{"formula": "In5GaP2Sb4", "sg": "P1", "case": "Cd substituting for In (site 3 of 5), 1 in 10", "xc": "r2SCAN-L", "electronic DOS in a window of about ±0.4 eV centered on the Fermi energy [states/eV per atom]": 0.193}
{"formula": "Pt₃NaO₄", "sg": "Pm3̄n, No. 223", "case": "Sn_{Pt} defect, 1 of 12 replaced", "xc": "r2SCAN+rVV10", "electronic DOS in a window of about ±0.4 eV centered on the Fermi energy [states/eV per atom]": 0.123}
{"formula": "Cu₃BaS₃", "sg": "R3̄, No. 148", "xc": "GGA-PBEsol", "electronic DOS in a window of about ±0.4 eV centered on the Fermi energy [states/eV per atom]": 0.628}
{"formula": "D022 tantalum trialuminide", "sg": "I4/mmm, No. 139", "case": "Be_{Al} defect (site 1 of 2), 6.67% Be substitution", "xc": "HSE", "electronic DOS in a window of about ±0.4 eV centered on the Fermi energy [states/eV per atom]": 0.176}
{"formula": "NiRh₂YB", "sg": "P2/m, No. 10", "case": "Cu_{Ni} defect, 1 of 6 replaced", "xc": "HSE", "electronic DOS in a window of about ±0.4 eV centered on the Fermi energy [states/eV per atom]": 0.214}
{"formula": "PdSrPO₅", "sg": "C2/c, No. 15", "case": "Liᵢ× defect, simulation box of 32 atoms", "xc": "DFT-LDA", "electronic DOS in a window of about ±0.4 eV centered on the Fermi energy [states/eV per atom]": 0.220}
{"formula": "AlGaRu₄Sc₂", "sg": "P4/mmm, No. 123", "xc": "HSE03", "electronic DOS in a window of about ±0.4 eV centered on the Fermi energy [states/eV per atom]": 0.778}
{"formula": "PbCdAsSb", "sg": "Cc, No. 9", "xc": "DFT-LDA", "electronic DOS in a window of about ±0.4 eV centered on the Fermi energy [states/eV per atom]": 0.193}
{"formula": "NbRu2NiAl2", "sg": "Amm2", "xc": "GGA-PBEsol", "electronic DOS in a window of about ±0.4 eV centered on the Fermi energy [states/eV per atom]": 0.546}
{"formula": "Ca2IrNi4Sb3", "sg": "C222", "xc": "rev-vdW-DF2", "electronic DOS in a window of about ±0.4 eV centered on the Fermi energy [states/eV per atom]": 0.848}
{"formula": "ordered InTe₀.₅Se₀.₅", "sg": "R3̄m, No. 166", "xc": "DFT-LDA", "electronic DOS in a window of about ±0.4 eV centered on the Fermi energy [states/eV per atom]": 0.484}
{"formula": "NiPdY₄", "sg": "C2/c, No. 15", "xc": "r²SCAN", "electronic DOS in a window of about ±0.4 eV centered on the Fermi energy [states/eV per atom]": 1.104}
{"formula": "In₃RhCa₂", "sg": "R3̄m, No. 166", "case": "Sr_{Ca} defect, 1 of 8 replaced", "xc": "r2SCAN+D3(BJ)", "electronic DOS in a window of about ±0.4 eV centered on the Fermi energy [states/eV per atom]": 0.482}
{"formula": "Zr2TiMoC4", "sg": "R3m", "case": "P substituting for C (next to 3 Mo and 3 Zr), 1 in 16", "xc": "HSE", "remark": "doubtful: the cell, or its vacuum, may be too small for this result", "electronic DOS in a window of about ±0.4 eV centered on the Fermi energy [states/eV per atom]": 0.143}
{"formula": "Zr5NbC6", "sg": "C2/m", "xc": "r2SCAN+rVV10", "electronic DOS in a window of about ±0.4 eV centered on the Fermi energy [states/eV per atom]": 0.197}
{"formula": "Co₇Fe₂Sc₃", "sg": "R3̄m, No. 166", "xc": "GGA-PBEsol", "electronic DOS in a window of about ±0.4 eV centered on the Fermi energy [states/eV per atom]": 1.191, "degree of spin polarisation around E_F [%]": -37.24, "maximum atom-resolved spin moment [μ_B]": 2.282}
{"formula": "Ti2TaB6", "sg": "P-31m", "case": "neutral Ti vacancy, 54-atom cell", "xc": "HSE", "electronic DOS in a window of about ±0.4 eV centered on the Fermi energy [states/eV per atom]": 0.154}
{"formula": "D03 GaFe₃", "xc": "DFT-LDA", "electronic DOS in a window of about ±0.4 eV centered on the Fermi energy [states/eV per atom]": 1.058, "degree of spin polarisation around E_F [%]": -28.97, "maximum atom-resolved spin moment [μ_B]": 2.350, "experimental value": "ordered moment 2.5 μB (for Fe)"}
{"formula": "CrPd3Au2", "sg": "P2/m", "xc": "r²SCAN", "electronic DOS in a window of about ±0.4 eV centered on the Fermi energy [states/eV per atom]": 0.795, "maximum atom-resolved spin moment [μ_B]": 3.598}
{"formula": "Hf5Te4", "sg": "I4/m", "case": "Sb substituting for Hf (12-fold site), 1 in 15", "xc": "HSE", "electronic DOS in a window of about ±0.4 eV centered on the Fermi energy [states/eV per atom]": 0.426}
{"formula": "Pd₅Pt₃", "sg": "R3̄m, No. 166", "case": "Au_{Pd} defect (site 3 of 3), 1 of 20 replaced", "xc": "WC", "electronic DOS in a window of about ±0.4 eV centered on the Fermi energy [states/eV per atom]": 1.621}
{"formula": "NbSe₂ (niobium(IV) selenide)", "sg": "P6₃/mmc, No. 194", "case": "Co_{Nb} defect (site 2 of 2), 1 of 12 replaced", "xc": "r²SCAN", "electronic DOS in a window of about ±0.4 eV centered on the Fermi energy [states/eV per atom]": 0.463, "degree of spin polarisation around E_F [%]": 1.97, "maximum atom-resolved spin moment [μ_B]": 1.714}
{"formula": "Pt₃RuSr₂Ge₄", "sg": "P4̄m2, No. 115", "case": "Au_{Pt} defect (4-fold site), 1 of 9 replaced", "xc": "r²SCAN", "electronic DOS in a window of about ±0.4 eV centered on the Fermi energy [states/eV per atom]": 0.407}
{"formula": "MoW₂Ta₃", "sg": "Cmmm, No. 65", "case": "Ag_{Mo} defect, 25% Ag substitution", "xc": "GGA-PBEsol", "electronic DOS in a window of about ±0.4 eV centered on the Fermi energy [states/eV per atom]": 0.659}
{"formula": "Rh₄VTi₃", "sg": "I4/mmm, No. 139", "xc": "r²SCAN", "electronic DOS in a window of about ±0.4 eV centered on the Fermi energy [states/eV per atom]": 0.943, "degree of spin polarisation around E_F [%]": 18.95, "maximum atom-resolved spin moment [μ_B]": 1.856}
{"formula": "Cu₅Pd₅B₂", "sg": "F4̄3m, No. 216", "case": "V_{Cu}× defect (14-fold site), simulation box of 24 atoms", "xc": "HISS", "electronic DOS in a window of about ±0.4 eV centered on the Fermi energy [states/eV per atom]": 0.247}
{"formula": "L12 Rh₃Ta", "case": "Al_{Rh} defect, 16.7% Al substitution", "xc": "HSE", "electronic DOS in a window of about ±0.4 eV centered on the Fermi energy [states/eV per atom]": 0.335}
{"formula": "Al₂ScSi", "sg": "P4/mmm, No. 123", "case": "Sn_{Al} defect, 1 of 16 replaced", "xc": "r²SCAN", "electronic DOS in a window of about ±0.4 eV centered on the Fermi energy [states/eV per atom]": 0.370}
{"formula": "Rh₂Ti₂La", "sg": "I4/mmm, No. 139", "case": "Lu_{La} defect, 1 of 5 replaced", "xc": "r²SCAN", "electronic DOS in a window of about ±0.4 eV centered on the Fermi energy [states/eV per atom]": 0.872}
{"formula": "BiSc₅Te₄", "sg": "C2/m, No. 12", "xc": "TM", "electronic DOS in a window of about ±0.4 eV centered on the Fermi energy [states/eV per atom]": 0.705}
{"formula": "Cr₂Ti₂CN₃", "sg": "R3̄m, No. 166", "xc": "r2SCAN+rVV10", "electronic DOS in a window of about ±0.4 eV centered on the Fermi energy [states/eV per atom]": 0.490, "degree of spin polarisation around E_F [%]": 39.27, "maximum atom-resolved spin moment [μ_B]": 2.344}
{"formula": "LaNiAuSn2", "sg": "Cmme", "xc": "HSE", "electronic DOS in a window of about ±0.4 eV centered on the Fermi energy [states/eV per atom]": 0.313}